Computed values

Within r2SCAN+rVV10, rhombohedral Sn₄As₃ (space group R3̄m, No. 166) is found to have a bulk elastic modulus of 55 GPa. orthorhombic CaPd₂As (space group Pnma, No. 62) was studied in r2SCAN, where its volume-normalized absorption cross section of a small nanosphere in water (400–700 nm) equals 16 μm²/μm³ and its volume-normalized absorption cross section of a small nanosphere in water (700–1350 nm) equals 6.5 μm²/μm³. As measured, Tm2O2S (P-3m1) has a density of 8.59 g/cm³ (X-ray). trigonal Tm₂O₂S (space group P3̄m1, No. 164) was studied in r2SCAN, where its modulus of elasticity in shear equals 78.1 GPa, its Young modulus equals 197 GPa, its ν equals 0.26, its density equals 8.61 g/cm^3, its K equals 139 GPa and its universal anisotropy factor AU equals 0.13. Within r2SCAN, tetragonal ZrCoBN (space group P4/nmm, No. 129) is found to have a Bader partial charge averaged over Zr sites of 2.06 e, a Bader partial charge averaged over Co sites of -0.27 e, a Bader partial charge averaged over B sites of 0.24 e and a Bader partial charge averaged over N sites of -2.04 e. Within r2SCAN, antimony-121 Mössbauer spectra of orthorhombic YBi₂SbO₈ (space group Cmmm, No. 65) is found to have a δ(Sb) relative to InSb of 7.47 mm/s, a quadrupole coupling eQV_zz at the Sb site of 2.13 mm/s, an EFG tensor eigenvalue Vzz for Sb of -4.86 ×10²¹ V/m² and an asymmetry parameter of the electric field gradient at Sb of 0.21. Within r2SCAN, trigonal Pd₃AuSn₂ (space group P3̄m1, No. 164) is found to have a color coordinate L* of 79, a colour parameter a* of -1, a b* value of 8 and a C* of 8. Within r2SCAN, orthorhombic Ca₂Al₂O₅ (space group Ima2, No. 46) is found to have an electron m* (∥ c) of 0.48 m₀, an electron effective mass along b of 0.51 m₀ and an electron effective mass along the a axis of 0.52 m₀. Within r2SCAN, orthorhombic EuPd (space group Cmcm, No. 63) is found to have a density of states at the Fermi level of 0.87 per eV per atom. orthorhombic Pd₃Cu₂Ga (space group Cmmm, No. 65) was studied in r2SCAN, where its nearest-neighbour bond length d(Pd–Ga) equals 2.55 Å and its nearest-neighbour bond length d(Pd–Cu) equals 2.59 Å. rhombohedral Eu₂BN₂I (space group R3̄m, No. 166) was studied in r2SCAN, where its E_f equals -1.46 eV atom⁻¹. orthorhombic Ba₃SnP₄ (space group Pnma, No. 62) was studied in HSE06, where its calculated energy gap equals 1.09 eV. Experimentally, InTe (I4/mcm) has a formation enthalpy of -71.2 kJ/mol, or -0.369 eV/atom (298.15 K, direct synthesis in a calorimetric bomb). Experimentally, InTe (tetragonal, I4/mcm) has a density of 6.29 g/cm³. InTe (space group P-6m2) was studied in r2SCAN+rVV10, where its E_above_hull equals 0.0 meV atom⁻¹, its cohesive energy equals 3.01 eV atom⁻¹, its density equals 5.63 g/cm^3 and its ΔEf with SOC equals -0.434 eV atom⁻¹. Within r2SCAN+SOC, tetragonal MnCu₄Au₅ (space group P4/mmm, No. 123) is found to have a magnetocrystalline anisotropy constant of -0.85 MJ/m³, a magnetic anisotropy energy (MAE) of -0.79 meV per magnetic atom and a total spin magnetisation (μ₀M_spin) of 0.33 T. rhombohedral CaHfN₂ (space group R3̄m, No. 166) was studied in r2SCAN shifted to the HSE06 gap, where its ordinary-ray index of refraction at a wavelength of 589 nm equals 3.13 and its refractive index for 589 nm light polarised parallel to the c-axis equals 2.97. Within r2SCAN, hexagonal DyMnGa (space group P6̄2m, No. 189) is found to have a largest local spin moment inside an atomic sphere, neglecting 4f moments of 4.00 μB. Within r2SCAN+rVV10, orthorhombic BaSr₃S₄ (space group Cmmm, No. 65) is found to have a volume of 28.6 Å^3/atom. rhombohedral Cs₆OCl₄ (space group R3̄c, No. 167) was studied in r2SCAN+rVV10, where its Bader partial charge averaged over Cs sites equals 0.81 e, its Bader partial charge averaged over O sites equals -1.45 e and its Bader partial charge averaged over Cl sites equals -0.86 e. Within HSE06, rhombohedral LaAg₃Cl₆ (space group R3̄, No. 148) is found to have a calculated direct band gap of 4.61 eV and a calculated energy gap including spin-orbit interaction of 4.51 eV. monoclinic Tl₂Ag₂CdF₆ (space group C2/m, No. 12) was studied in r2SCAN shifted to the HSE06 gap, where its n(0) equals 1.87, its high-frequency dielectric constant ε∞ equals 3.48, its refractive index at a wavelength of 589 nm equals 1.92, its long-wavelength Δn equals 0.130, its birefringence (λ = 589 nm) equals 0.150 and its Abbe no. equals 21. Within r2SCAN, Ni5B2 (space group C2/c) is found to have a reflectivity (450 nm) of 45 %, a reflectivity (550 nm) of 54 %, a reflectivity (633 nm) of 61 % and a reflectivity (650 nm) of 62 %. orthorhombic Y₅Pd₄Ge₆ (space group Immm, No. 71) was studied in r2SCAN, where its real part of the relative permittivity at 633 nm equals 8.6 and its dielectric loss factor ε″ at 633 nm wavelength equals 18. Within r2SCAN, tetragonal LaCuNb₂O₇Cl (space group P4/mmm, No. 123) is found to have a magnetization M of 0.00 μB/atom. Within r2SCAN, GdSi (space group Pnma) (remark: metallic, and in good metals electrons carry most of the heat) is found to have a B/G ratio of 1.37, a longitudinal wave velocity of 5.04 km s⁻¹, a transverse sound velocity of 3.07 km s⁻¹, a mean acoustic wave velocity of 3.39 km s⁻¹, a Debye temperature of 359 K and a minimum lattice thermal conductivity κ_min of 0.78 W/m·K. Within r2SCAN+U, triclinic Y₂V₂O₇ (space group P1̄, No. 2) is found to have an E_above_hull of 79 meV atom⁻¹ and a density of 4.07 g/cm^3. V2NiPt3 (space group Pmm2) was studied in r2SCAN, where its ⟨V_Bader⟩(V) equals 9.3 Å^3, its ⟨V_Bader⟩(Ni) equals 11.4 Å^3 and its ⟨V_Bader⟩(Pt) equals 17.4 Å^3. Ag4ZnGa7 (space group P-3m1) was studied in r2SCAN, where its ρ × λ (worst axis) equals 16.9 ×10⁻¹⁶ Ω m². Within r2SCAN+U+rVV10, triclinic KCoFe₂Br₈ (space group P1, No. 1) is found to have a ⟨V_Bader⟩(K) of 22.9 Å^3, a ⟨V_Bader⟩(Co) of 11.7 Å^3, a ⟨V_Bader⟩(Fe) of 13.6 Å^3 and a ⟨V_Bader⟩(Br) of 36.6 Å^3. Within r2SCAN, YAm6O12 (space group R-3) is found to have a partial DOS of Y 4d states at EF per eV and Y atom of 0.025, a partial DOS of Am 6d states at EF per eV and Am atom of 0.044, a partial DOS of Am 5f states at EF per eV and Am atom of 1.36 and a partial DOS of O 2p states at EF per eV and O atom of 0.16. rhombohedral KLi₆UO₆ (space group R3̄m, No. 166) was studied in r2SCAN+U, where its magnetization M equals 0.07 μB/atom. Measurements on TlInSe2 (I4/mcm) find a band gap of 1.18 eV (300 K, optical absorption edge). tetragonal TlInSe₂ was studied in GW (G0W0@r2SCAN), where its calculated energy gap equals 1.55 eV. 1T'-MoTe₂ was studied in r2SCAN+rVV10, where its stiffness coefficient c46 equals -1.5 GPa. Within r2SCAN+rVV10, monoclinic LiHSO₄ (space group P2₁/c, No. 14) is found to have an effective hole mass along a direction tilted 13° from the normal to the b–c plane of 5.6 m₀, a m* of holes at 13° from the c-axis of 14 m₀ and a hole effective mass along the b axis of 27 m₀.